DFT results

## tetragonal CaPbF4 (space group No. 123)
PET-MAD-S 1.6 (machine-learned potential) results
G_VRH: 30.18 GPa
VRH Young's modulus: 80.09 GPa
single-crystal elastic constant C11: 112.6 GPa
single-crystal elastic constant C12: 58.37 GPa
single-crystal elastic constant C13: 53.20 GPa
single-crystal elastic constant C33: 141.2 GPa

## Pt3Cu (space group Pmmm), +2.4% uniaxial strain along [001]
PBE results
average volume per atom: 14.9 Å^3/atom

## delta-MoN (space group No. 186), +2% (0001) biaxial strain
PBEsol results
density of states within about 0.4 eV of the Fermi energy: 0.387 states/eV per atom
strain energy: 14.17 meV per atom
average in-plane normal stress (+ tensile, − compressive): 11.57 GPa

## L10 NiFe (space group P4/mmm), +1.5% uniaxial strain along [001]
PBE results
mean lateral strain ε_lat: -0.448 %

## tetragonal ordered Sn0.5Si0.5C (space group No. 115)
PBEsol results
average volume per atom: 12.9 Å^3/atom

## trigonal Ge5Si (space group No. 156), +2.25% (11-20) biaxial strain
GFN1-xTB (tight binding) results
strain energy: 9.703 meV per atom
average in-plane normal stress (+ tensile, − compressive): 2.742 GPa

## cubic perovskite PbMoO3 (space group Pm-3m), at 4 GPa
r2SCAN+rVV10 results
density of states within about 0.2 eV of the Fermi energy: 0.388 states/eV per atom

## orthorhombic Fe3NiB2 (space group No. 63), +2% (001) biaxial strain
r2SCAN results
total magnetic moment per atom: 1.23 μ_B/atom

## beta-HgS (space group F-43m)
Stillinger-Weber (force field) results
average volume per atom: 25.1 Å^3/atom
experiment: volume 25.05 Å³/atom (diffraction)

## rhombohedral MnCo (space group No. 166)
MACE-MPA-0 (machine-learned potential) results
average volume per atom: 10.7 Å^3/atom

## tetragonal HfGeO4 (space group No. 115)
PBE results
wavenumber of the lowest-lying optical phonon at the Brillouin zone centre (negative if imaginary): 30.66 cm⁻¹

## orthorhombic Na2FeO3 (space group No. 36), +0.5% (001) biaxial strain
PBE0 results
remark: doubtful: the step to a band edge, which was taken from another method's bands, may not hold here
theoretical energy band gap: 2.87 eV